At the DFT-PBEsol level, a (100) slab of orthorhombic WP2 (film thickness 9.5 Å) shows a WF of 4.85 eV.
According to DFT (LDA), a (100) slab of γ-TiCu in #129 (film thickness 4.7 Å) has a WF of 3.36 eV.
According to DFT-PBE, a (010) surface slab of ordered PtGe0.5Si0.5 (ca. 12 Å thick, in the ordered crystal's own setting, outermost Ge sites occupied by Pd) has a WF of 4.80 eV.
At the DFT-PBEsol level, a (110) surface slab of AlCu (thickness t ≈ 8 Å) shows a WF of 4.59 eV.
At the PW91 level, a (100) slab of PtPdGeSi in #31 (film thickness 8.9 Å) shows a WF of 4.77 eV.
At the DFT-PBEsol level, a (100) slab of NbCrC in #129 (film thickness 7.7 Å) shows a WF of 4.05 eV.
According to DFT-PBE, a neutral Si-on-C antisite (site 2 of 3) in a sheet of PbSi3C3Sn (32-atom cell) has a WF of 4.12 eV.
At the DFT (LDA) level, a (100) slab of CoGa3 in #136 (film thickness 6.3 Å) shows a WF of 4.41 eV.
At the DFT (r2SCAN) level, a (10-10) slab of V2AlC MAX phase in #194 (film thickness 5.0 Å) shows a WF of 4.32 eV.
At the r2SCAN+rVV10 level, the (100) surface of SnGe in C2/m (10.7 Å film) shows a WF of 4.44 eV.
At the DFT (r2SCAN) level, a (110) slab of CoTe2 in #205 (film thickness 6.7 Å) shows a WF of 4.83 eV.
At the DFT-PBE level, a (10-10) surface slab of GaP (≈10 Å thick, P → Sb substitution at the outermost P sites) shows a WF of 3.76 eV.
At the DFT (LDA) level, a (110) slab of CuPt in #123 (film thickness 3.9 Å) shows a WF of 5.69 eV.
At the DFT-PBEsol level, a (100) slab of TaMnGe4 in #12 (film thickness 12.2 Å) shows a WF of 4.53 eV.
At the rev-vdW-DF2 level, a sheet of graphite (C) in P63/mmc (1 layer) shows a WF of 4.40 eV. In the lab, C (P63/mmc) shows a work function of 4.8 eV (film, 7 layers, Kelvin probe force microscopy in ultra-high vacuum).
According to DFT-PBE, a (11-20) slab of O3-NaCoO2 (film thickness 4.4 Å) has a WF of 3.49 eV.